First-principles data

Q: What does PBEsol give for rhombohedral Pd3PtAl3Ge [R3] ((0001) biaxial strain, ε = +0.8%)?
A: The volume is 15 Å³/atom.

In the lab, KI (Fm-3m) at ambient pressure shows a melting point of 958 K.
Q: What does r²SCAN give for cubic KI [Fm-3m] (at p = 4.5 GPa)?
A: The direction-averaged hole mass m_h (harmonic mean) is 0.813 m₀ and the temperature of fusion (T_fus) is 1292 K.

Task: estimate the PBE result for HfZrSi2O8 [I-4m2] (-0.8% biaxial strain in the (001) plane).
Answer: out-of-plane strain normal to (001) 0.529 %

Task: estimate the SevenNet-l3i5 (machine-learned potential) result for cubic WO3.
Answer: minimum optical phonon frequency ω_min at the Γ point (imaginary modes negative) -107.1 cm^-1

Q: What does r²SCAN give for orthorhombic HfSnSe4 [Imma]?
A: The formation energy is -0.9 eV atom⁻¹.

Q: What does HSE06@PBE give for rhombohedral Rb2ClI [R-3m]?
A: The theoretical E_g (direct) is 4.952 eV.

As measured, ZnSe (P63mc) has a band gap of 2.8 eV (wurtzite).
Q: What does GW (G₀W₀@PBE) give for wurtzite ZnSe [P63mc]?
A: The theoretical VBM–CBM gap is 2.1 eV.

Task: estimate the rev-vdW-DF2 result for h-BN [P63/mmc] (+2% uniaxial strain along [0001]).
Answer: strain energy 0.207 meV atom⁻¹ and stress along the uniaxial loading direction (positive for tension) 0.637 GPa

In experiments on BaZrO3 (Pm-3m), the volume is 14.73 Å³/atom (diffraction).
Q: What does PBEsol give for tetragonal BaZrO3 [I4/mcm]?
A: The volume is 15 Å³/atom.

Q: What does PET-OMat-S (machine-learned potential) give for PbHgSTe [P3m1] (on the lattice of CdHgSTe) (remark: without LO-TO splitting)?
A: The highest Γ-point phonon frequency is 189 cm^-1.

Q: What does r2SCAN+D3(BJ) give for Nb2W2SSe7 [P3m1]?
A: The volume is 21 Å³/atom.

Task: estimate the PET-OMat-S (machine-learned potential) result for NiAs-type MoN [P63/mmc] (at p = 5 GPa) (remark: without LO-TO splitting).
Answer: highest Γ-point phonon frequency 571 cm^-1

Q: What does rev-vdW-DF2 give for tetragonal VFe2Co [P4/mmm] (remark: doubtful)?
A: The electronic density of states near the Fermi level (within about 0.2 eV) is 1.038 states/eV per atom, the mean Fermi speed is 2.172 10⁵ m/s, the electron spin polarization in an energy window around E_F is -68.17 % and the largest single-site spin moment (m_max) is 1.709 μB.

Experimentally, Si (diamond cubic, Fd-3m) has a density of 2.34 g/cm³ (293 K).
Task: estimate the PBE result for cubic Si [Pm-3m].
Answer: ρ_calc 2.861 g cm⁻³, mean nearest-neighbor separation 2.536 Å, a-axis lattice constant 2.536 Å and avg. NN distance at the Si site (3 neighbors) 2.536 Å

Task: estimate the LAK result for rhombohedral SnGeSi6 [R3m].
Answer: theoretical E_g (direct) 0.749 eV

Q: What does AM05+SOC give for tetragonal Pb2SbCl [P4/mmm]?
A: The electronic density of states near the Fermi level (within about 0.2 eV) is 0.286 states/eV per atom.

Task: estimate the MACE-MPA-0 (machine-learned potential) result for NaLiSi2 [Imm2] (remark: doubtful: it relaxed to a cell whose proportions differ from the given one's by over 8%).
Answer: formation energy 0.3 eV atom⁻¹

Q: What does vdW-DF-cx give for orthorhombic HfGeO4 [Cmmm]?
A: The electron effective mass m* is 0.34 m₀.

Task: estimate the vdW-DF result for orthorhombic SnGe2 [Pnnm].
Answer: volume 27 Å³/atom

Q: What does GFN1-xTB (tight binding) give for zinc-blende InAs [F-43m] (-2.4% biaxial strain in the (001) plane, other dimensions held)?
A: The minimum optical phonon frequency ω_min at the Γ point (imaginary modes negative) is 248.9 cm^-1.

Task: estimate the PET-OMat-S+D3(BJ) (machine-learned potential) result for HfZrSe4 [I-4m2] (+3% uniaxial strain along [001]).
Answer: volume 26 Å³/atom

Q: What does PBE give for rhombohedral Ba4TlCdSn2 [R-3m]?
A: The formation energy is -0.5 eV atom⁻¹.

Q: What does vdW-DF2 give for rhombohedral Mg2Zn3O5 [R3m] (at p = 2 GPa)?
A: The volume is 13 Å³/atom.

Task: estimate the PBE result for BaZn4Si3 [P4/mmm].
Answer: formation energy -0.2 eV atom⁻¹

In the lab, AgNbO3 (Pm-3m) shows a = 3.96 Å (cubic Pm-3m, 903 K). In the lab, AgNbO3 (perovskite type) shows a density of 6.782 g/cm³ (X-ray cell volume).
Task: estimate the PBEsol result for AgNbO3 [Pm-3m].
Answer: a-axis lattice constant 3.948 Å, ρ_calc 6.712 g cm⁻³ and mean nearest-neighbor separation 2.138 Å

Task: estimate the PBE result for TiWO5 [Pmn21].
Answer: first-shell W bond distance (max.) 2.144 Å

Q: What does r²SCAN give for rhombohedral NaLiBi2O6 [R3] (remark: doubtful: it includes the strain energy of another functional's geometry)?
A: The formation energy is -1.3 eV atom⁻¹.

Q: What does PBEsol give for orthorhombic MnFePtNi [Pmmm]?
A: The electronic density of states near the Fermi level (within about 0.2 eV) is 1.055 states/eV per atom, the electron spin polarization in an energy window around E_F is -43.06 % and the largest single-site spin moment (m_max) is 3.291 μB.

Task: estimate the HSE06 result for orthorhombic Ba2TiSnO6 [Pmm2] (keeping the Pb2TiSnO6 lattice).
Answer: theoretical E_g (direct) 4.387 eV

Q: What does PBE give for Ir2Cu3Al3 [P-6m2] (at 4 GPa)?
A: The dilatation ΔV/V is -2.452 %.

Q: What does PBE give for trigonal ZnMgSSe [P3m1] (at p = 1.5 GPa)?
A: The theoretical VBM–CBM gap is 2.0 eV.

Q: What does PBEsol+U give for Mn2TiMoO7 [Cm] (remark: doubtful)?
A: The electron effective mass m* is 2.21 m₀.